According to r²SCAN, a (100)-oriented surface of YRu$_{2}$Si$_{2}$ (space group I4/mmm, no. 139) (t$_{film}$ = 8.3 Å) has a specific surface energy of 2.4 J/m2. According to MEAM (force field), a (001)-oriented surface of CrFe$_{2}$ (space group Fmmm, no. 69) (t$_{film}$ = 11.8 Å) (remark: not the ground state) has a specific surface energy of 2.4 J/m2. According to r²SCAN, a (010)-oriented surface of In$_{2}$AlP$_{3}$ (space group Cc, no. 9) (t$_{film}$ = 10.5 Å) has a mean NN distance of 2.405 Å, an extent of the slab's atomic coordinates along the surface normal of 8.938 Å and a separation of the closest pair of atoms of 2.266 Å. At the DFT-LDA level, LiSr$_{3}$IrO$_{6}$ (space group R-3c, no. 167) shows an average DOS within approximately ±0.4 eV of the Fermi level of 0.502 states/eV per atom, a spin polarisation near the Fermi level of -21.17 % and a maximum site-projected spin moment of 0.646 μ_B. At the r²SCAN level, a (0001)-oriented surface of Au$_{2}$Cu (space group P-3m1, no. 164) (t$_{film}$ = 13.4 Å) shows an E$_{vac}$ − E$_{F}$ of 4.8 eV. According to BLYP, SnSiGe2 (space group Cm) (remark: doubtful: it includes the strain energy of another functional's geometry) has an E$_{f}$ of 0.1 eV/atom. At the GGA-PBE level, wurtzite GaN (space group P63mc) shows a volume of 12 Å^3/atom. Measurements on it find a volume of 11.52 Å³/atom (diffraction). According to DFT-LDA, a (10-10)-oriented surface of CdI2-type PdTe$_{2}$ (t$_{film}$ = 14.0 Å) has an E$_{vac}$ − E$_{F}$ of 5.1 eV. According to GGA-PBE, a (001)-oriented surface of Fe$_{2}$Pt$_{3}$Ni (space group P2/m, no. 10) (t$_{film}$ = 6.6 Å) has a net spin moment of 1.4 Bohr magnetons per atom. At the GGA-PBEsol level, ordered In$_{0.125}$Ga$_{0.375}$Al$_{0.5}$ (space group Pm, no. 6) shows a volume of 18 Å^3/atom. At the rev-vdW-DF2 level, Ag substituting for Pt (site 3 of 4) in Pt4GeSi3 (space group Pm) (1 in 16) shows an average DOS within approximately ±0.4 eV of the Fermi level of 0.272 states/eV per atom. At the GGA-PBEsol level, C replacing N in Cu$_{2}$NF (space group P-4m2, no. 115) (substituted fraction x = 1/8) shows an average DOS within approximately ±0.4 eV of the Fermi level of 0.339 states/eV per atom. According to GGA-PBEsol, AlPO$_{4}$ (space group I-4, no. 82) has a volume of 16 Å^3/atom. In experiments on AlPO4 (P3121), the volume is 12.89 Å³/atom (diffraction). At the GGA-PBEsol level, a neutral vacant Rb site (site 3 of 3) in Rb$_{2}$Zr$_{3}$OF$_{12}$ (space group R-3m, no. 166) (36-atom host supercell) (remark: doubtful) shows a total spin magnetic moment of the cell of 1 μ_B. According to DFT-LDA, Fe (space group Fm-3m, no. 225) has an average DOS within approximately ±0.4 eV of the Fermi level of 1.622 states/eV per atom and a maximum site-projected spin moment of 0.000 μ_B. Measurements on Fe (γ (fcc)) find an ordered moment of 0.7 μB (for Fe, precipitates in fcc copper, 1.5-4.6 K, neutron diffraction). According to r2SCAN+D3(BJ), Cl substituting for S (site 2 of 3) in ZrTiS3Se (space group P3m1) (1 in 12) has an average DOS within approximately ±0.4 eV of the Fermi level of 0.402 states/eV per atom.